DFT results

compound, symmetry, theory, formation energy [eV per atom], experiment
dolomite-type SrSn(BO₃)₂, No. 148, r²SCANh, -2.64, -
Cu2CdGeTe2S2, C2, r²SCAN, -0.35, -
Na2ZnSnO4, Pc, r²SCAN+rVV10, -1.76, -
VFeCo₄Ga₂, No. 166, r²SCAN, -0.28, -
Zr2NbGe2, P4/mbm, r²SCAN, -0.83, -
FeSbS, P21/c, rev-vdW-DF2, -0.43, -
CaNiIn₃, No. 62, r²SCAN, -0.39, -
MnCo₅Ga₂, No. 139, r²SCAN+rVV10, -0.15, -
YScO3, Pnma, r²SCAN+rVV10, -3.92, -
Ta₃Te₂, No. 139, r²SCAN+D4, -0.29, -
orthorhombic PtGe, -, r²SCAN, -0.47, formation enthalpy = -90.79 kJ/mol (direct synthesis calorimetry)
Ni₂Ge, No. 194, r²SCAN, -0.23, "Ni2Ge (Pnma): formation enthalpy = -26.3 kcal/mol, or -0.38 eV/atom (298 K)"
RuNbO₄, No. 109, r²SCAN, -2.13, -
Sc2Mo, I4/mmm, GGA-PBEsol, 0.16, -
Sr₃Ni₂O₅, No. 71, r²SCAN+U+rVV10, -2.24, -
ZnMoO₄, No. 13, r²SCAN+rVV10, -2.03, ZnMoO4 (P-1): formation enthalpy = -1139.7 kJ/mol
LaYV2O8, I-4m2, HSE, -3.14, -
Ca₂BiF, No. 129, r²SCAN, -2.04, -
Ni5VO4(BO3)2, Pmc21, r²SCAN+U, -1.84, -
Pr₂CuFeO₆, No. 14, r²SCAN+U, -2.50, -
Tm₄B₆O₁₅, No. 15, r²SCAN, -3.23, -
La₃AsS₆, No. 36, r²SCAN+rVV10, -1.90, -
CdZn4O5, Cmc21, r²SCAN, -1.54, -
YInTe₃, No. 160, r²SCAN+rVV10, -1.03, -
ordered AgIn₀.₅Ga₀.₅Se₂, No. 82, r²SCAN, -0.54, -
In₃Se₄, No. 166, GGA-PBEsol, -0.50, -
LaIrPO, No. 129, r²SCAN, -2.16, -
Zr₂MoRu, No. 225, r²SCAN, -0.29, -
RaMnS₂, No. 63, r²SCAN+rVV10, -1.76, -
NdRhCu, No. 74, r²SCAN, -0.49, -
Hf₃IrCu₂, No. 164, r²SCAN, -0.50, -
Fe₈Ir, No. 139, r²SCAN, -0.08, -